Simulation summary

We ran revPBE on VPtSi(110) (space group F-43m) (10.2 Å thick) (remark: doubtful) and found that its work function φ is 4.46 eV.

When Pt5Au3 (space group I4/mmm) is calculated with DFT-PBE, the DOS within ~0.4 eV of EF is 0.934 states/eV per atom.

When the (100) surface of BaLaGaO4 (space group I4mm) (6.0 Å film) is calculated with DFT-PBE, the electron affinity χ is 2.73 eV.

We ran DFT (LDA) on TaW2Mo2N5 (space group P3m1) and found that its DOS within ~0.4 eV of EF is 0.474 states/eV per atom.

We ran DFT-PBE on Na3LiTa2Nb2O12 (space group Cm) (remark: doubtful) and found that its electron effective mass m* is 2.60 m_0.

When the (100) surface of GaAlAs2 (space group C2) (8.1 Å film) is calculated with PBE0@PBE, the theoretical lowest direct band-gap energy E_dir is 2.455 eV.

We ran DFT-PBE on PbSn4Te5(110) (space group I4/mmm) (6.4 Å thick) and found that its theoretical lowest direct band-gap energy E_dir is 0.676 eV.

When S substituting for N (site 3 of 4) in HfTi6N7 (space group I4/mmm) (14.3% S) is calculated with DFT (LDA), the DOS within ~0.4 eV of EF is 0.393 states/eV per atom.

We ran optB86b-vdW on an atomically thin sheet of Sn3S2Se4 (space group Cm) (2 ML) (remark: doubtful) and found that its electron affinity χ is 5.32 eV.

When Sb substituting for Sn (next to 2 Si and 2 Sn) in Si4GeSn3 (space group P2) (1 in 12) is calculated with DFT (LDA) (remark: doubtful), the DOS within ~0.4 eV of EF is 0.152 states/eV per atom.

We ran MACE-MPA-0 (machine-learned potential) on NiP (nickel monophosphide) (space group Pbca) and found that its E_form is -0.44 eV/atom.

We ran PBE+D3(BJ) on gold replacing magnesium in beta-anhydrous magnesium chloride (substituted fraction x = 1/9) and found that its theoretical widest band gap in the vicinity of the Fermi level is 2.731 eV and its theoretical gap between the highest occupied and lowest unoccupied levels is 0.236 eV. In the lab, undoped MgCl2 (R-3m) shows a band gap of 9.2 eV.

We ran DFT-PBE on SnGeW2O10 (space group Pm) (remark: doubtful: the cell and its end members may not have kept one structure) and found that its enthalpy of mixing ΔH_mix from the Pmc21 end members SnWO5 and GeWO5 is 28.97 meV atom⁻¹.

When the (001) surface plane of YNbO4 (yttrium orthoniobate) (space group P2/c) (8.0 Å thick) is calculated with DFT (LDA), the electron affinity χ is 3.90 eV.

We ran PBE+D3 on MgHgZnTe3(11-20) (space group P3m1) (9.0 Å thick) and found that its valence band maximum below the vacuum level is 5.26 eV.

When bismuth replacing selenium in TaSeTe (space group R3m) (25% Bi doping) is calculated with PBE+D3(BJ), the a is 3.497 angstrom, the unit-cell parameter c is 20.14 angstrom, the mean dopant-site bond length (CN = 3) is 2.919 angstrom and the volume change per atom is 1.426 %.

We ran vdW-DF-C09 on tin replacing gallium (site 4 of 4) in Ga4TeSeS2 (space group P3m1) (substituted fraction x = 1/16) (remark: doubtful: it includes the strain energy of another functional's geometry) and found that its substitutional energy is 1.33 eV.

We ran DFT (LDA) on an atomically thin sheet of Sn3Ge5S3Se5 (space group Pm) (1L nanosheet) (remark: doubtful: it includes the strain energy of another functional's geometry) and found that its E_form is -0.26 eV/atom.

When a sheet of Sb2Se2Te (space group R-3m) (3 layers) is calculated with PBEsol+D3, the valence band maximum below the vacuum level is 5.02 eV.

When the neutral phosphorus vacancy (next to 1 Ga and 3 In) in CuPt-ordered InGaP2 (space group R3m) (supercell size: 28 atoms) is calculated with DFT (LDA), the theoretical widest band gap in the vicinity of the Fermi level is 1.096 eV and the theoretical gap between the highest occupied and lowest unoccupied levels is 0.000 eV. Experimentally, undoped Ga0.5In0.5P (CuPt-ordered, R3m) has a band gap of 1.85 eV (298 K, ordered alloy, smallest gap observed).

We ran PBE+D3(BJ) on a neutral Se vacancy (site 3 of 4) in NbMoSe4 (space group P-3m1) (36-atom cell) and found that its mean radial shift ⟨Δr⟩ of the defect's first neighbours (negative if inward) is 0.152 angstrom and its largest displacement of a host atom is 0.228 angstrom.

We ran DFT-PBE on InGaN2(11-20) (space group R3m) (5.1 Å thick) and found that its theoretical lowest direct band-gap energy E_dir is 0.625 eV. As measured, In0.5Ga0.5N (alloy, wurtzite, P63mc) has a band gap of 1.75 eV (film, 295 K, optical absorption).

We ran DFT (r2SCAN) on the (111) surface plane of Pd (palladium) (13.7 Å thick) (remark: doubtful: it includes the strain energy of another functional's geometry) and found that its surface formation energy is 1.50 J/m^2. In experiments on Pd (fcc, Fm-3m), the mean surface energy is 2.1 J/m².

When MgS2(11-20) (space group R-3m) (15.9 Å thick) is calculated with DFT (r2SCAN), the valence band maximum below the vacuum level is 5.33 eV.